Simulation summary

With PBE0, we obtain for MnGeP$_{2}$ chalcopyrite (at the r2SCAN geometry) a theoretical band-gap energy of 2.50 eV.

Calculations on tetragonal FeGa$_{3}$ in P4$_{2}$/mnm with r2SCAN+D3 yield a volume of 15.3 Å³ per atom. Experimentally, it has a volume of 16.07 Å³/atom (diffraction).

Calculations on cubic Tl$_{3}$TaS$_{4}$ in I$\bar{4}$3m with HSE yield a unit cell dimension a of 7.804 Å. In experiments on Tl3TaS4 (I-43m), a = 7.67 Å (diffraction).

With revTPSS, we obtain for hcp Co in P6$_{3}$/mmc a volume of 10.4 Å³ per atom. In the lab, it shows a volume of 11.08 Å³/atom (diffraction).